Computed values

Calculations on NaB3O5 (space group Cc, monoclinic) (non-spin-polarized) with DFT-PBE yield a ΔH_f of -2.36 eV per atom. When NaB3O5 (monoclinic, P21/c) is measured, the formation enthalpy is -2299.1 kJ/mol (298 K). Calculations on K2TcOF4 (space group P4/mmm, tetragonal) with DFT-r2SCAN yield a site magnetic moment (max.) of 1.67 μ_B and a saturation magnetic polarisation J_s of 0.26 T. Calculations on Cs3(NO2)2(N3) (space group Imm2) with DFT-HSE06 yield a mean atomic volume of 26.4 A^3/atom. Calculations on CuMnOF2 (space group P1, triclinic) with r2SCAN+rVV10 yield a net spin moment of 0.80 Bohr magnetons per atom. Calculations on Sr2ZnH6 (space group Fm-3m) with DFT-HSE06 yield a calculated energy band gap of 2.29 eV. With r2SCAN with independent particles and HSE06's gap, we obtain for the rubidium potassium molybdenum fluoride Rb2KMoF6 (space group Fm-3m, cubic) (gap: HSE06, wavelength: 589, thickness: 500) an ε_∞ (IPA) of 2.17. Calculations on CaCo2O4 (space group Pmmn) with a learned potential, quasi-harmonic to first order, on a structure that the potential relaxed and DFT didn't yield a mean linear thermal expansivity at room temperature calculated with a machine-learned force field (MLFF) of 6.1 10⁻⁶/K, an average coefficient of linear thermal expansion between 300 and 1000 K from a machine-learned interatomic potential of 7.8 10⁻⁶/K, a Grüneisen γ (300 K, ML potential) of 1.07, a thermal pressure coefficient αK_T at room temperature (MLIP) of 2.92 MPa/K, an α_a(300 K) from a machine-learned interatomic potential of 4.9 10⁻⁶/K and an α_b (300 K, MLIP) of 8.3 10⁻⁶/K. With DFT-HSE06, we obtain for CsLiPbO3 (space group P21/m) a calculated E_g^dir of 2.91 eV. Calculations on intermetallic ScFe4Be8 (space group I4/mmm, tetragonal) with DFT-r2SCAN yield a ΔH_f of 0.03 eV per atom. Calculations on the calcium cadmium oxide CaCdO2 (space group R-3m, rhombohedral) with r2SCANh yield a calculated energy band gap of 3.28 eV. As measured, Cd0.5Ca0.5O (alloy, Fm-3m) has an optical gap of 2.83 eV. With DFT-r2SCAN, we obtain for intermetallic Cs3RbPb4 (space group Pmn21, orthorhombic) a net spin moment of 0.00 Bohr magnetons per atom. With r2SCAN+rVV10, we obtain for PdPtAg2Cd4 (space group P4mm) a mass per unit volume of 11.46 g cm⁻³, a cohesive energy per atom of 3.03 eV per atom and an electronic DOS g(E_F) of 0.277 per eV per atom. Calculations on CaGeN2 (space group Pna21, orthorhombic) with DFT-r2SCAN yield a mean atomic volume of 13.6 A^3/atom. Calculations on the cesium cadmium selenide CsCd2Se3 (space group C2, monoclinic) with G0W0@r2SCAN (with r2SCAN's spin-orbit coupling added) yield a calculated spin-orbit-corrected G0W0 minimum direct gap of 2.61 eV and a calculated offset of the smallest direct gap above the band gap in G0W0 with SOC of 0.00 eV. With DFT-r2SCAN, we obtain for KTlF4 (space group I41/amd) a mean atomic volume of 14.9 A^3/atom. Calculations on AuInP2S6 (space group P-31c) with r2SCAN+rVV10 yield a mass per unit volume of 4.40 g cm⁻³, a formation energy ΔE_cp relative to the most competing phases of 62 meV atom⁻¹ and a cohesive energy per atom of 3.53 eV per atom.